Simulation summary

AlAgTe2 (#156) by PBEsol → heat of formation -0.18 eV per atom
GeSi5 (#44), (010) slab, 11.7 Å film, hydrogen-capped by HSE06 → EA 3.36 eV
Ga4NAs2Sb (#25), Cd on the Ga site (Cd_Ga) (next to 2 N), 1 in 16 by PBEsol → substitution energy E_sub -0.07 eV
CuCo (#194), (10-10) slab, 6.4 Å film by MEAM (force field) → specific surface energy 1.56 J/m^2
NbTiC2 (#166), neutral vacancy on the C sublattice (V_C), 28-atom cell, from the pure elements by PET-OMAD-S (machine-learned potential) → formation enthalpy 0.57 eV
FeSb2 (#58) by LDA → cell volume per atom 19.3 Å3/atom; vs measured: volume 20.32 Å³/atom (diffraction)
Nb6AsP5 (Imm2), (010) surface, 5.0 Å film by PBEsol → specific surface energy 3.09 J/m^2
ZrTiN2 (#166), neutral vacancy on the N sublattice (V_N), 28-atom cell, from the pure elements by MACE-MPA-0 (machine-learned potential) → formation enthalpy 2.69 eV
ZnO (I4/mmm), neutral Zn vacancy, under -0.8% of biaxial strain in the (001) plane, 32-atom cell, Zn-rich by PBEsol → formation enthalpy 3.76 eV
MnSb, (10-10) film, about 10 Å thick, with As for the outermost Sb by PBEsol → WF 4.66 eV
Cd2STe (#156), (11-20) slab, 4.3 Å film by HSE06 → EA 3.11 eV
Co2CeSi2 (#139), (100) slab, 5.8 Å film by r²SCAN+rVV10 (remark: doubtful) → electronic density of states near the Fermi level (within about 0.2 eV) 1.522 states/eV per atom
MgZnSi2O6 (R3) by SevenNet-0 (machine-learned potential) → heat of formation -2.45 eV per atom
HfIn2SiO7 (#8) by PBEsol → cell volume per atom 13.5 Å3/atom
InLu3Ga4O12 (#146) by PBEsol → crystal density 7.829 g cm⁻³, average distance from each atom to its closest neighbor 2.010 Å, lattice parameter along the a axis 5.401 Å, c 27.97 Å, mean nearest-neighbour (NN) distance of lutetium for a coordination number of 6 2.231 Å, mean nearest-neighbour (NN) distance of indium for a coordination number of 6 2.181 Å
PtHfSi (#62), (010) slab, 7.8 Å film by rev-vdW-DF2 → WF 4.79 eV
Hg3MgGe2Se8 (#5) by PET-OMat-S (machine-learned potential) → cell volume per atom 28.0 Å3/atom
rock-salt VC, (001) slab, 6.2 Å film by PBEsol → specific surface energy 1.52 J/m^2; vs measured: VC (Fm-3m): mean surface energy 1.35 J/m²
CoSi2 (P-3m1) by LDA → electronic density of states near the Fermi level (within about 0.2 eV) 0.552 states/eV per atom, mean magnitude of the group velocity on the Fermi surface 4.375 10⁵ m/s
CsRbPb2Sn2O7 (P3) by PBEsol → cell volume per atom 22.1 Å3/atom
Ag2ScLi2 (#12), neutral Li-on-Ag antisite (Li_Ag), 30-atom cell by PBEsol → electronic density of states near the Fermi level (within about 0.4 eV) 0.473 states/eV per atom
CsAlO2 (Fd-3m), Hg substituting for Al, 1 in 8 by PBEsol+D3 (remark: doubtful: a missing or small moment may come from starting with too little spin, or none) → total magnetic moment per cell 0.000 μ_B, largest local spin magnetic moment μ_spin 0.000 μ_B
ZrTi3N4 (Pm-3m), neutral Zr-on-Ti antisite, 32-atom cell by PBEsol → avg. 1NN radial relaxation around the defect (+ outward, − inward) 0.057 Å, maximum host-atom displacement Δr_max 0.058 Å
TaNbW5Mo (R3m), neutral W vacancy (next to 1 Mo, 1 Nb, 3 Ta and 9 W), 32-atom cell, from the pure elements by PBEsol → formation enthalpy 3.71 eV
diamond cubic Si (Fd-3m), (001) surface, 10.9 Å film, hydrogen-capped by PET-MAD-S 1.6 (machine-learned potential) → surface energy referenced to the bulk and molecular H2 0.603 J/m^2
Hg4Se3Te (#156), In on the Hg site (In_Hg) (site 1 of 4), 1 in 16 by r²SCAN+D3(BJ) (remark: doubtful: it includes the strain energy of another functional's geometry) → substitution energy E_sub -0.52 eV
PbSe (#63), two-dimensional crystal, 3 layers by LDA → calculated min. direct gap 0.848 eV; vs measured: bulk PbSe (rocksalt, Fm-3m): smallest direct gap 0.29 eV (300 K, direct)
MoSeTe (P-3m1), sheet, 2 layers by PBE+D3(BJ) → cleavage energy 0.64 J/m^2
MnCoKAs2 (#119), (100) slab, 5.7 Å film by PBEsol → specific surface energy 1.07 J/m^2
monoclinic GeAs by r²SCAN+D3(BJ) → hole effective mass (harmonic mean over directions) 0.279 m0
AlY2LaO6 (#146), Sr on the Y site (Sr_Y) (site 1 of 2), 1 in 6 by PBEsol → substitution energy E_sub 4.18 eV
Ni2Cu3La (#65) by LDA → bulk elastic modulus 144 GPa